First-principles data

| formula | symmetry | measured | functional | bulk elastic modulus [GPa] |
|---|---|---|---|---|
| silicon-II | - | Si (Fd-3m): bulk modulus = 99 GPa (experimental reference value) | PET-OMAD-S (machine-learned potential) | 112 |
| B2 AgSc | Pm-3m | - | GGA-PBEsol | 91 |
| TiTaAl$_{6}$ intermetallic | C2/m, no. 12 | - | PET-OMat-S (machine-learned potential) | 118 |
| B$_{2}$NP | P$\bar{6}$m2, no. 187 | - | PBE+D3(BJ) | 90 |
| cubic Laves phase Pt$_{2}$Sr | - | - | r²SCAN | 128 |
| Al$_{3}$Sn intermetallic | C2/m, no. 12 | - | PET-OMAD-S (machine-learned potential) | 63 |
| scandia | R$\bar{3}$, no. 148 | Sc2O3 (Ia-3): bulk modulus = 188 GPa (isothermal) | GGA-PBEsol | 150 |
| silver gold oxide AgAu$_{3}$O$_{2}$ | R$\bar{3}$m, no. 166 | - | PBE+U+D3(BJ) | 72 |
| AlIn$_{3}$N$_{3}$Sb | Pmm2, no. 25 | - | PET-OMAD-S (machine-learned potential) | 99 |
| InGaScAlSe6 | R3 | - | SevenNet-l3i5 (machine-learned potential) | 60 |
| InBP$_{2}$ | P$\bar{4}$m2, no. 115 | - | revPBE | 86 |
| Hf2WTaO8 | Cmmm | - | PET-OMat-S (machine-learned potential) | 213 |
| iron palladium | R$\bar{3}$m, no. 166 | - | MACE-MPA-0 (machine-learned potential) | 164 |
| lead(II) sulfate | Pmn2$_{1}$, no. 31 | PbSO4 (Pnma): bulk modulus = 59 GPa (synchrotron X-ray diffraction in a diamond anvil cell) | GGA-PBEsol | 46 |
| K2SbNbO6 | Pm | - | SevenNet-l3i5 (machine-learned potential) | 131 |
| LaNiLi | P-62m | - | PET-OMat-S (machine-learned potential) | 45 |
| CuI2 | P42/nmc | - | rVV10 | 23 |
| Cd2HgS2Se | P3m1 | - | MACE-MPA-0 (machine-learned potential) | 46 |
| InGa4P5 | I-4 | - | GGA-PBEsol | 80 |
| ordered ZnGe$_{0.5}$Si$_{0.5}$N$_{2}$ | Pc, no. 7 | - | PET-MAD-S 1.6 (machine-learned potential) | 191 |
| TaGeC2 | P63mc | - | PET-MAD-S 1.6 (machine-learned potential) | 173 |
| wurtzite InSb | P63mc | InSb (zincblende, F-43m): bulk modulus = 45.6 GPa (ultrasonic) | MACE-MPA-0+D3(BJ) (machine-learned potential) | 44 |
| cubic STO | Pm$\bar{3}$m, no. 221 | bulk modulus = 174.1 GPa (perovskite, cubic, 298 K, adiabatic, from single-crystal elastic constants, ultrasonic pulse) | GGA-PBEsol | 185 |
| lithium beryllium antimonide LiBeSb | P6$_{3}$/mmc, no. 194 | - | GGA-PBE | 38 |
| ordered LuSe$_{0.75}$S$_{0.25}$ | Pm$\bar{3}$m, no. 221 | - | r²SCAN | 97 |
| molybdenum antimonide MoSb | Pm$\bar{3}$m, no. 221 | - | MACE-MPA-0 (machine-learned potential) | 170 |
| chromium titanium hafnium nitride CrTi$_{3}$HfN$_{5}$ | I4mm, no. 107 | - | PET-OMat-S (machine-learned potential) | 251 |
| AlB2-type TaB2 | P6/mmm | bulk modulus = 336.3 GPa (AlB2-type hexagonal, powder, equation of state from high-pressure X-ray diffraction) | r²SCAN | 316 |
| zinc metastannate | C2/m, no. 12 | - | SevenNet-l3i5 (machine-learned potential) | 72 |
| SnGe$_{4}$Si$_{7}$ | Cm, no. 8 | - | GGA-PBEsol | 79 |
| cubic spinel germanium(IV) nitride | - | bulk modulus = 295 GPa (γ, spinel, equation of state) | PET-OMat-S (machine-learned potential) | 210 |
| barium potassium sulfide BaK$_{2}$S$_{2}$ | P$\bar{3}$m1, no. 164 | - | PET-OMAD-S+D3(BJ) (machine-learned potential) | 31 |